Calculated properties

Task: estimate the WC result for Th3Ge2 [P4/mbm] (-2.25% biaxial strain in the (001) plane).
Answer: density of states N(E) averaged over approximately EF ± 0.2 eV 0.913 states/eV per atom

Q: What does GGA-PBEsol give for InGa2AlO6 [Cm] (at 12 GPa)?
A: The theoretical band-gap energy is 2.40 eV.

Task: estimate the GGA-PBEsol result for a 2D sheet of CrPCl (+1% uniaxial strain in its plane, at right angles to a shortest lattice vector) (remark: doubtful).
Answer: VBM depth below vacuum 6.10 eV

Q: What does MACE-MPA-0 (machine-learned potential) give for In3Al3N2As4 [P3m1]?
A: The elastic tensor component C44 is 24.20 GPa.

Task: estimate the r²SCAN result for a 2D sheet of ZrSeTe (-2% uniaxial strain in its plane, at right angles to a shortest lattice vector).
Answer: density of states N(E) averaged over approximately EF ± 0.2 eV 0.236 states/eV per atom

Q: What does GGA-PBEsol give for PbSi5 [C2/m] (+2% biaxial strain in the (010) plane)?
A: The distance from Pb to its farthest first-shell neighbor is 2.685 Å and the lattice strain perpendicular to the (010) planes is -1.311 %.

Task: estimate the GGA-PBEsol result for a 2D sheet of GeAsSe (-1% uniaxial strain in its plane, at right angles to a shortest lattice vector).
Answer: VBM depth below vacuum 5.69 eV

Task: estimate the r²SCAN result for In5GaAs6 [P31m].
Answer: Debye temperature from elastic constants 259.2 K

Q: What does HSE06@PBE give for WMo3S8 [Pmm2] (at 3 GPa)?
A: The theoretical direct gap Eg,dir is 1.822 eV.

Q: What does GGA-PBE give for CrCoNi2B4 [Pm]?
A: The density of states N(E) averaged over approximately EF ± 0.2 eV is 0.515 states/eV per atom.

Task: estimate the GGA-PBEsol result for YbMn2Sb2 [P-3m1] (remark: doubtful).
Answer: density of states N(E) averaged over approximately EF ± 0.2 eV 0.303 states/eV per atom

As measured, unstrained GaAs (F-43m) has a volume of 22.59 Å³/atom (diffraction).
Task: estimate the revPBE result for wurtzite GaAs (-1.5% uniaxial strain along [11-20]).
Answer: mean atomic volume 24.7 Å^3/atom

Q: What does DFT-LDA give for CH [P-3m1] (+3% shear strain between [11-20] and [1-100])?
A: The theoretical direct gap Eg,dir is 3.260 eV.

Measurements on GaPO4 (P3121) find a density of 3570 kg/m³.
Q: What does r²SCAN give for GaPO4 [Pnma]?
A: The density ρ is 4.321 g/cm3, the mean NN distance is 1.587 Å, the lattice constant a is 8.542 Å, the lattice parameter b is 6.356 Å, the c is 4.663 Å and the Ga-site bond length averaged over the 6 nearest neighbours is 2.005 Å.

Q: What does PET-OMat-S (machine-learned potential) give for In2Ga2SbAs3 [R3m]?
A: The lowest zone-center optical phonon frequency (negative if imaginary) is 28.95 1/cm.

Q: What does DFT-LDA give for Ge2BiSbTe5 [R3m] (+0.8% biaxial strain in the (0001) plane)?
A: The mean atomic volume is 30.0 Å^3/atom.

Q: What does r2SCAN+rVV10 give for CuSn [P6/mmm]?
A: The density of states N(E) averaged over approximately EF ± 0.2 eV is 0.384 states/eV per atom.

Task: estimate the GGA-PBE result for Cd2TiMnO6 [P4/mmm].
Answer: magnetization M 0.30 μB/atom

Task: estimate the HSE06@PBE result for a sheet of SnSiS2Se2 (remark: doubtful).
Answer: VBM depth below vacuum 6.55 eV

Task: estimate the GGA-PBE result for a 2D sheet of ordered InSe0.75S0.25 (+2.4% biaxial strain in its plane).
Answer: electron effective mass m* 0.19 m_e

Task: estimate the GGA-PBE result for a 2D sheet of BiSBr (-1.5% biaxial strain in its plane).
Answer: ΔE vs. the undeformed cell 3.220 meV atom⁻¹ and average in-plane stress σ2D (+ tensile, − compressive) -0.904 N/m

Q: What does mBJ give for GeSi2O6 [C2] (+1% biaxial strain in the (001) plane, other dimensions held)?
A: The electron effective mass m* is 0.64 m_e.

Q: What does SevenNet-0 (machine-learned potential) give for Bi3AlO6 [R3]?
A: The mean atomic volume is 14.4 Å^3/atom.

Q: What does rev-vdW-DF2 give for Sn2SSe [Pmn21] (+2% biaxial strain in the (010) plane)?
A: The ΔE vs. the undeformed cell is 4.573 meV atom⁻¹ and the avg. in-plane stress (+ = tension) is 1.449 GPa.